Simulation summary

Within DFT-PBEsol, CdZnTe₂ (R3̄m) is found to have a volume of 24.8 Å³ per atom.
LiCAF (P312) was studied in DFT-PBEsol, where its volume equals 11.6 Å³ per atom. Measurements on LiCaAlF6 (P-31c) find a volume of 11.63 Å³/atom (diffraction).
Within DFT-PBEsol, Ti₃C₂Ge MAX phase (under biaxial strain of -1.5% in the (0001) plane) is found to have a volume of 11.7 Å³ per atom.
bcc tantalum was studied in DFT-PBEsol, where its volume equals 17.7 Å³ per atom. In the lab, Ta (Im-3m) shows a volume of 18.01 Å³/atom (diffraction).
GeSiO4 (C2) (at 4 GPa) was studied in PET-MAD-S 1.6 (machine-learned potential), where its volume equals 13.6 Å³ per atom.
Within BLYP, Mo₇CrN₈ (P3m1) is found to have a volume of 10.4 Å³ per atom.
Within DFT-PBEsol, CdZnO2 (R3m) is found to have a volume of 13.9 Å³ per atom.
CaMgRb₂F₆ (Fm3̄m) (-1% strain applied along the [001] axis) was studied in DFT-PBE, where its volume equals 15.9 Å³ per atom.
SiGe3 (P-4m2) was studied in PET-OMAD-S (machine-learned potential), where its volume equals 22.0 Å³ per atom.
RuCuAl4 (Cmmm) (-1% biaxial strain in the (100) plane) was studied in DFT (LDA), where its volume equals 13.5 Å³ per atom.
orthorhombic tungsten diphosphide was studied in DFT-PBE, where its volume equals 14.9 Å³ per atom. As measured, it has a volume of 14.64 Å³/atom (diffraction).
WReS₄ (P6̄m2) was studied in rev-vdW-DF2, where its volume equals 17.8 Å³ per atom.